First-principles data

r²SCAN run on monoclinic gallium oxide finished: shear modulus G = 80 GPa, Young's modulus E = 208 GPa [experimental value: shear modulus = 79.9 GPa (single crystal, resonant ultrasound spectroscopy), Young's modulus = 261 GPa (β, single crystal, thin suspended crystal, nanomechanical resonator)]
r2SCAN+rVV10 run on MgBe2Te3 (Imm2) finished: bulk elastic modulus = 52 GPa
HSE06 run on rhombohedral neodymium aluminate (remark: 4f levels left out) finished: calculated minimum direct band gap = 5.78 eV
r2SCAN+U run on SrNi₄O₈ (C2/m) finished: bulk elastic modulus = 93 GPa
HSE06 run on Ba₂HfTiO₆ (Fm3̄m) finished: high-frequency dielectric constant = 4.66, frequency of the lowest-lying optic mode at the zone centre = 121 cm⁻¹, top of the phonon spectrum at Γ with the LO–TO correction applied = 801 cm⁻¹
HSE06 with spin-orbit coupling where it matters, over all directions run on Cu₂BeSiTe₄ (I4̄2m) finished: average electron effective mass = 0.28 m_0
r²SCAN run on ZrMoP (P-62m) finished: ΔEf = -1.07 eV atom⁻¹
r²SCAN run on hydrazine bisborane (Pc) finished: bulk elastic modulus = 14 GPa
the Boltzmann equation for a metal (on r2SCAN's electron-phonon coupling, with PBEsol's spin-orbit correction) run on Hf4RhHg (P4/mmm) finished: electron mean free path λ at 300 K (r2SCAN, with any SOC correction) = 5.0 nm, phonon-limited electrical resistivity at 300 K = 33.53 micro-ohm cm, r2SCAN square-wire resistivity ρ (w = 8 nm, T = 300 K, any SOC correction included) = 35.7 micro-ohm cm, Drude relaxation time at 300 K (r2SCAN, with any spin-orbit correction) = 10.6 fs, resistivity anisotropy ρ_max/ρ_min (r2SCAN, with any spin-orbit correction) = 2.94, r2SCAN electron-phonon resistivity at 300 K in the lowest-resistivity direction, including any SOC correction = 26.15 micro-ohm cm
r2SCAN+rVV10 run on LiMgAlF6 (P321) finished: D_calc = 3.23 g cm⁻³, ΔE vs. competing phases = -15 meV atom⁻¹, cohesive energy Ec = 5.15 eV atom⁻¹
HSE06 run on K₂GeH₆ (Fm3̄m) finished: calculated E_gap = 1.93 eV
r2SCAN+rVV10 run on Cu₂HgSiTe₂Se₂ (Fmm2), temperature: 300 finished: κL along the highest-κ direction at 300 K (r2SCAN, BTE) = 1.01 W m⁻¹ K⁻¹, average lattice thermal conductivity κL at 300 K without isotope scattering (Boltzmann transport equation, r2SCAN) = 0.90 W m⁻¹ K⁻¹, fractional four-phonon contribution to the inverse lifetime of heat-carrying phonons at 300 K from Boltzmann transport theory at the r2SCAN level = 31.5 %, phonon mean free path at 50% cumulative lattice thermal conductivity at 300 K (BTE, r2SCAN) = 7.2 nm, aa component of the lattice thermal conductivity tensor at 300 K (BTE with r2SCAN force constants) = 1.01 W m⁻¹ K⁻¹, lattice thermal conductivity along the b axis at 300 K (BTE, r2SCAN) = 0.99 W m⁻¹ K⁻¹
r²SCAN run on CaDy₄Zn₅ (P4/mmm) finished: ΔEf = -0.37 eV atom⁻¹
r²SCAN run on (113̄) Ca₂Pd₂Sn surface (C2/c) finished: surface energy per unit area = 0.89 J/m^2
r2SCAN+rVV10 run on TaRhGe (Pnma) finished: shear modulus G = 105 GPa, Young's modulus E = 275 GPa
r2SCAN with independent particles and HSE06's gap run on Ti(SeO3)2 (P21/c), gap: HSE06, wavelength: 589, thickness: 500 finished: variation of the optical absorption onset with polarisation = 0.16 eV, absorption coefficient at 589 nm = 0.00 per μm, theoretical maximum solar cell efficiency for a film 500 nm thick = 0.0 %, ε∞ (IPA) = 4.14, Abbe's number = 19.7